When InMg2NaSe4 (Ama2) is calculated with DFT (r2SCAN), the heat of formation is -1.20 eV/atom.
When a (0001) film of Fe7Ni2 (about 7 Å thick ({111} on the underlying cubic axes), with Co for the outermost Fe) is calculated with optPBE-vdW, the electron work function is 4.48 eV.
When bromine replacing boron (Br_{B}) (site 4 of 4) in beta-B3Si (1/48 substitution) is calculated with DFT (r2SCAN) (remark: doubtful: the cell isn't fully relaxed), the computed largest gap near E_F is 0.615 eV and the computed highest occupied to lowest unoccupied eigenvalue gap is 0.615 eV. In the lab, undoped B3Si (Imma) shows a band gap of 2.0 eV (diffuse reflectance).
We ran PET-MAD-S 1.6 (machine-learned potential) on Ti substituting for Pt in Pt2B (P63/mmc) (1 in 16) and found that its substitutional energy is -1.27 eV.